First-principles data

| crystal | symmetry | case | functional | remark | result | lab value |
|---|---|---|---|---|---|---|
| Sc3TaO7 | C222_1 | - | PBEsol | - | V/N 12 Å³ per atom | - |
| Ti2NbN3 | Pmmm | - | TPSS | - | DOS within ~0.4 eV of EF 0.437 states/eV per atom | - |
| GeSi7 | R3 | - | GFN1-xTB (tight binding) | - | DOS within ~0.2 eV of EF 0.118 states/eV per atom | - |
| ScCu3In2O6 | C2/m | +2.4% biaxial strain in the (001) plane | PBEsol | - | V/N 14 Å³ per atom | - |
| SnZrNb2S8 | P3m1 | +1.6% biaxial strain in the (0001) plane | r2SCAN+D3(BJ)+SOC | - | DOS within ~0.4 eV of EF 0.357 states/eV per atom | - |
| La3RuAl2O9 | P4/mmm | - | LAK | doubtful | magnetization M 0.1 μB per atom | - |
| CaLa2TiO6 | P2_1/c | +1.5% uniaxial strain along [010], other dimensions held | LDA | doubtful | mh* (harmonic average over directions) 3.025 m₀ | - |
| TiSiO4 | P-421m | - | PBEsol | - | mh* (harmonic average over directions) 1.814 m₀ | - |
| Sr3Fe2O6 | I4/mmm | - | PBE | doubtful: it includes the strain energy of another functional's geometry | formation energy per atom -2.1 eV per atom | formation enthalpy -684.6 kcal/mol (298 K) |
| MgCu2Te2 | P-4m2 | - | PET-OMAD-S (machine-learned potential) | without LO-TO splitting | highest Γ-point phonon frequency 254 1/cm | - |
| MgZnO2 | P3m1 | - | PBEsol | - | shear modulus (VRH average) 43.16 GPa; Hill-averaged Young's modulus 116.8 GPa; energy difference ΔE with respect to the Pmn21 phase 0.23 meV atom⁻¹ | - |
| LiH2N | Pccn | - | PBE+D3 | - | theoretical VBM–CBM gap 3.3 eV | - |
| Ca6CoNiTi2O12 | R32 | - | PBEsol | - | V/N 12 Å³ per atom | - |
| β-tin Si | I4_1/amd | - | LDA | - | V/N 15 Å³ per atom | Si (Fd-3m): volume 20.02 Å³/atom (300 K, diffraction) |
| NbVW2 | P2/m | - | PBEsol | - | DOS within ~0.2 eV of EF 0.782 states/eV per atom | - |
| HfMoCAs | P3m1 | - | LDA | - | ρ_calc 10.79 g/cc; nearest-neighbor distance averaged over all atoms 2.318 Å; unit-cell edge length a 3.129 Å; lattice parameter c 6.556 Å; mean distance d_avg of the 6 nearest atoms from the As site 2.625 Å | - |